Computed values

1. TiSnN$_2$ (titanium tin nitride) (space group #166), at 7.5 gigapascals: AM05 atomic volume 11.5 A^3/atom
2. Nb3W3C5 (space group Cm), +0.8% uniaxial strain along [100]: DFT (PBE) atomic volume 11.8 A^3/atom
3. zinc-blende GaSb (space group F-43m): PBE+D3(BJ) atomic volume 29.2 A^3/atom
4. VMoN$_2$ (vanadium molybdenum nitride) (space group #166): SevenNet-l3i5 (machine-learned potential) (remark: doubtful: it relaxed to a cell whose proportions differ from the given one's by over 8%) atomic volume 9.6 A^3/atom
5. Al1 As1 Ga1 N1 (space group #156): DFT (PBE) atomic volume 16.9 A^3/atom
6. ordered AlP$_{0.75}$Sb$_{0.25}$ (space group #160): GFN1-xTB (tight binding) atomic volume 22.2 A^3/atom
7. CoPd (space group R-3m): EAM (force field) atomic volume 13.2 A^3/atom
8. VSn$_2$S$_6$ (vanadium tin sulfide) (space group #164): rev-vdW-DF2 atomic volume 21.1 A^3/atom
9. ScTiC$_2$ (scandium titanium carbide) (space group #166): SevenNet-0 (machine-learned potential) atomic volume 11.5 A^3/atom
10. ordered Ga$_{0.5}$Al$_{0.5}$As$_{0.5}$Sb$_{0.5}$ (space group #160), biaxially strained by +1.6% in the (0001) plane: PBE+D4 atomic volume 26.7 A^3/atom
11. ordered In$_{0.5}$Ga$_{0.5}$As (space group #156): DFT (PBEsol) atomic volume 25.4 A^3/atom
12. Cd3 P1 Sb1 (space group #25): DFT (PBE) atomic volume 28.0 A^3/atom
13. ordered CdSe$_{0.5}$Te$_{0.5}$ (space group #115): PET-OMat-S (machine-learned potential) atomic volume 33.1 A^3/atom
14. LiInO$_2$ (lithium indium oxide) (space group #194), at 4 gigapascals: DFT (PBE) atomic volume 13.4 A^3/atom
15. CdTe (cadmium telluride): r2SCAN meta-GGA atomic volume 35.3 A^3/atom; vs lab value: volume 34.01 Å³/atom (diffraction)
16. LaNbO$_4$ (lanthanum niobate) (space group #26): MACE-MPA-0 (machine-learned potential) atomic volume 14.0 A^3/atom; vs lab value: LaNbO4 (C2/c): volume 13.85 Å³/atom (diffraction)